Computed values

WMo3Se8 in Pmm2, neutral Mo-on-Se antisite (site 4 of 4), 24-atom cell, from the pure elements
functional: PET-OMat-S (machine-learned potential)
remark: doubtful: it includes the strain energy of another functional's geometry
formation energy: 4.8 eV

(110) fcc Ti surface, slab thickness = 18.6 Å
functional: WC
work function: 2.7 eV
experimental value: Ti (P63/mmc): work function 4.16 eV (thermionic)

FeB-type YNi
functional: SevenNet-l3i5 (machine-learned potential)
volume: 20 Å³/atom
experimental value: volume 20.34 Å³/atom (diffraction)

GaBP2 in P-4m2
functional: PBE
volume: 16 Å³/atom

Al3InGaP3As2 in Pm
functional: LDA
remark: doubtful: it includes the strain energy of another functional's geometry
energy of mixing from In4GaP3As2 and Al4GaP3As2 in the R3m structure: 5.637 meV/atom

PtPdGe2 in Pmc21
functional: PET-OMAD-S (machine-learned potential)
remark: without LO-TO splitting
highest zone-center phonon frequency: 241 cm-1

WC-type ZrTe
functional: PET-MAD-S 1.6 (machine-learned potential)
shear modulus (Hill average): 56.12 GPa
Young's modulus (Hill average): 139.7 GPa
elastic constant C11: 132.6 GPa
elastic constant C12: 53.66 GPa
elastic constant C13: 68.75 GPa
elastic constant C33: 190.6 GPa

Co2Ni3Al5 in Cmmm
functional: PBE
density of states within about 0.4 eV of the Fermi level: 0.499 states/eV per atom

rock-salt NaF in Fm-3m
functional: PBEsol
volume: 12 Å³/atom
experimental value: volume 12.44 Å³/atom (303 K, diffraction)

Pb2SeTe in Pm
functional: PBE
lattice constant a: 7.845 Å
lattice constant b: 4.520 Å
lattice constant c: 11.10 Å

Sr2CN2Cl2 in C2/m, S_N, x_S = 25%
functional: PBE
calculated widest gap near the Fermi level: 1.948 eV
calculated gap between filled and empty levels: 0.861 eV

SnSi4GeC4 in Cm
functional: PET-OMAD-S (machine-learned potential)
bulk modulus: 158 GPa

(001) Ti2C surface in Fd-3m, slab thickness = 4.3 Å
functional: PBE
mean distance to the nearest neighbour: 2.094 Å
distance between the film's outermost nuclei: 2.338 Å
shortest distance between two atoms: 2.084 Å

PbSb2Te4 in R-3m, sheet, 2 layers
functional: r2SCAN+rVV10
ionization energy: 4.9 eV

Fe2Ni2AsP in R-3m
functional: PW91
net magnetic moment: 0.2 μB/atom

In3GaAs2P2 in Amm2
functional: GW (G0W0 from PBE)
calculated band gap: 0.7 eV